First-principles data

1. Al3In4P6As (space group R3m, no. 160): DFT (LDA) volume 23.1 Å³/atom
2. τ-manganese aluminum: DFT-r2SCAN magnetization M 1.35 μB per atom
3. Sr2Ba2P2O (space group I4/mmm, no. 139), +2% (001) biaxial strain: DFT-HSE06 lowest q = 0 optical phonon frequency ν_opt (minus sign if imaginary) 44.90 cm^-1
4. CsHSe (space group Ama2, no. 40): PET-MAD-S 1.6 (machine-learned potential) E_f -0.83 eV atom⁻¹ [experiment: CsHSe (Pm-3m): formation enthalpy = -0.53 eV/atom (298 K)]
5. MgYLa2O (space group P4/mmm): HSEsol N(E) within ~0.2 eV of E_F 0.723 states/eV per atom
6. BaMgC2O6 (space group R-3): r²SCAN+D4 volume 12.1 Å³/atom [experiment: BaMgC2O6 (R32): volume = 12.21 Å³/atom (diffraction)]
7. Sn2Ru2LaCa (space group P4mm, no. 99), +3% (001) biaxial strain: mBEEF N(E) within ~0.2 eV of E_F 0.548 states/eV per atom, ΔE vs. the undeformed cell 22.26 meV/atom, average of the two in-plane principal stresses (tension taken as positive) 5.051 GPa
8. Sn4SSeTe2 (space group R-3m, no. 166), at the lattice parameters of Pb4SSeTe2: DFT (LDA) (remark: without LO-TO splitting) highest-frequency Γ mode without LO–TO splitting 180 cm^-1
9. Cd2BaCs2Se4 (space group C2/m, no. 12), +2.4% strain applied along the [100] axis: PET-OMAD-S (machine-learned potential) ΔE vs. the undeformed cell 2.319 meV/atom, uniaxial normal stress (compression negative) 0.886 GPa
10. AlGaLi2Se4 (space group I-42m, no. 121): DFT-HSE06 theoretical minimum direct band gap 2.724 eV
11. stannite-type ZnAg2GeS4: DFT (LDA) hole conductivity effective mass (directional harmonic mean) 0.226 m₀
12. AuRhFe2 (space group C2/m, no. 12): DFT-r2SCAN magnetization M 1.81 μB per atom